DFT results

Crystal	Space group	System	experiment	Functional	Remark	Result
LaBi	P4/mmm	at 1.5 GPa	-	DFT-LDA	doubtful	Fermi velocity averaged over the Fermi surface 3.539 10⁵ m/s
PbCd3S3Te	R3m	-	-	r2SCAN meta-GGA	-	electron band mass 0.18 mₑ
TaWMoS₆	Cm	-2% biaxial strain in the (001) plane	-	r²SCAN+D3(BJ)	-	V/N 17.6 Å³ per atom
SnReS₄	P2/m	on the lattice of SnReSe4	-	r2SCAN meta-GGA	-	magnetic moment per atom 0.45 Bohr magnetons per atom
Mg2MnWO6	P21/c	-	-	DFT (PBEsol)	-	magnetic moment per atom 0.50 Bohr magnetons per atom
MnFe₄Pt₃	Pm	-1% biaxial strain in the (001) plane	-	r2SCAN meta-GGA	-	magnetic moment per atom 0.00 Bohr magnetons per atom
YbCoIn2	Cmcm	-	-	MACE-MPA-0 (machine-learned potential)	without LO-TO splitting	highest phonon wavenumber at q = 0 (without LO–TO splitting) 164 1/cm
PdGa₂F₅	P4/mmm	-	-	r2SCAN meta-GGA	-	enthalpy of formation -1.46 eV atom⁻¹
ordered In₀.₅Sc₀.₅N	P-6m2	-	-	HSE06 hybrid DFT	-	mass density 5.561 g/cm3; mean NN distance 2.154 angstrom
La2ScInO6	P21/c	-	-	r2SCAN meta-GGA	-	electron band mass 0.62 mₑ
Ta₂WN₃	P3	-3% biaxial strain in the (0001) plane	-	DFT (PBEsol)	-	N(E) within ~0.4 eV of EF 0.401 states/eV per atom; total energy per atom referenced to zero strain 41.61 meV per atom; average of the two in-plane principal stresses (tension taken as positive) -20.22 GPa
cubic Mg₂Ge	-	on the lattice of Mg2Si	unstrained Mg2Ge (CaF2 type, Fm-3m): band gap = 0.57 eV (indirect, optical)	MS2	-	calculated E_gap 0.23 eV
MoSTe	P3m1	on the lattice of TiSTe	-	DFT-LDA	doubtful	N(E) within ~0.2 eV of EF 0.346 states/eV per atom
In₃GaP₃Sb	Cm	+3% uniaxial strain along [010]	-	r2SCAN meta-GGA	-	lattice parameter a 13.89 angstrom; cell parameter along the b axis 4.326 angstrom; cell parameter along the c axis 7.240 angstrom; mass density 4.882 g/cm3; mean NN distance 2.523 angstrom; shortest P–neighbor distance in the first coordination shell 2.384 angstrom
CoPd4	I4/mmm	spins up-up-down	-	DFT (PBEsol)	doubtful	ΔE with respect to the parallel-spin start 198.0 meV per Co atom
In₂B₂As₃Bi	Fmm2	-	-	PET-OMat-S (machine-learned potential)	without LO-TO splitting	highest phonon wavenumber at q = 0 (without LO–TO splitting) 604 1/cm
Na₂LiSbSe₄	I-4	-	-	DFT (PBEsol)	-	electron band mass 0.71 mₑ
TiIrCuIn	F-43m	-	-	optPBE-vdW	-	second-order elastic constant C44 57.08 GPa; νH 0.416
LaGaB₂O₆	R-3	-	-	r2SCAN meta-GGA	-	mass density 4.925 g/cm3; mean NN distance 1.547 angstrom; lattice parameter a 4.857 angstrom; cell parameter along the c axis 16.16 angstrom; average La-site bond length (6 nearest neighbors) 2.463 angstrom
TiAg₈	I4/mmm	-	-	DFT-LDA	-	enthalpy of formation 0.06 eV atom⁻¹
W	Pm-3n	-0.5% uniaxial strain along [110]	unstrained W (Pm-3n): volume = 16.42 Å³/atom (diffraction)	GFN1-xTB (tight binding)	-	V/N 17.7 Å³ per atom
Y₂ScAlO₆	C2/m	-	-	WC	-	electron band mass 0.92 mₑ
S	I4/mmm	-	S (Fddd): volume = 26.15 Å³/atom (293 K, diffraction)	DFT-LDA	-	V/N 20.3 Å³ per atom
B1 NpS	-	-	-	DFT-LDA	-	V/N 19.3 Å³ per atom
CaInSn	P6₃/mmc	-	-	HSE06 hybrid DFT	-	N(E) within ~0.2 eV of EF 0.305 states/eV per atom
FeCo₂PdNi₄	P-4m2	-	-	SevenNet-l3i5 (machine-learned potential)	-	enthalpy of formation 0.00 eV atom⁻¹
Ta4TeS7	R3m	-	-	r²SCAN+rVV10	-	N(E) within ~0.4 eV of EF 0.522 states/eV per atom
CrFe₃	Pm-3n	-	-	MS-B86bl	doubtful	calculated E_gap 0.00 eV
KMgBiF₆	P312	at 3 GPa	-	DFT (PBEsol)	-	electron band mass 1.37 mₑ
CSe₂	Cmce	-	-	RPA@r²SCAN	-	enthalpy of formation 0.64 eV atom⁻¹
BaCa₂MgSi₂O₈	P-3m1	-	-	r2SCAN meta-GGA	doubtful	directionally averaged hole effective mass (harmonic mean) 1.985 mₑ
KHS	Pmc2₁	-	-	DD-r²SCANH	-	calculated E_gap 6.23 eV